DFT results

1. IrNi2Fe2 in C2/m: r2SCAN meta-GGA net moment 0.92 μB per atom
2. Pb2S in P-3m1: r²SCAN+rVV10 net moment 0.00 μB per atom
3. RuFeMgSi in F-43m: r2SCAN meta-GGA shear modulus 63 GPa, Young's modulus 168 GPa
4. Cu2SiO4 in I41/a: r2SCAN meta-GGA density 4.67 g/cm³, energy above competing phases 147 meV/atom, cohesive energy 4.99 eV/atom
5. Ta2Mn4Al3C3 in Cmcm: r2SCAN meta-GGA energy of formation -0.32 eV per atom
6. Sn2Pb2AuRb2Cs in Pmmn: r²SCAN+rVV10 shear modulus 9 GPa, Young's modulus 22 GPa
7. MnNa3O4 in Pmn21: r²SCAN+U shear modulus 16 GPa, Young's modulus 43 GPa
8. V2Nb3Te4 in C2/m: DFT (PBEsol) (remark: the magnetic order is undecided) largest atomic moment 0.49 μB, magnetisation 0.00 T, size of the spin polarisation at Fermi level 0.00 %, lead of parallel spins over the best other order -2 meV per magnetic atom
9. Fe2SiO4 (iron orthosilicate) in I-42d: r2SCAN meta-GGA volume 11.7 Å³ per atom [measured: Fe2SiO4 (Pnma): volume = 10.98 Å³/atom (diffraction)]
10. ordered Cs0.8K0.2S in Cm: HSE06 hybrid DFT calculated band gap 2.58 eV
11. Mg11Ni2Mn7Ge10O40 in R-3m: r²SCAN+U energy above competing phases 10 meV/atom
12. Ti2CdSe4 in C2/m: r2SCAN meta-GGA density 5.64 g/cm³, energy above competing phases 48 meV/atom, cohesive energy 4.08 eV/atom, states at Fermi level 0.24 per eV per atom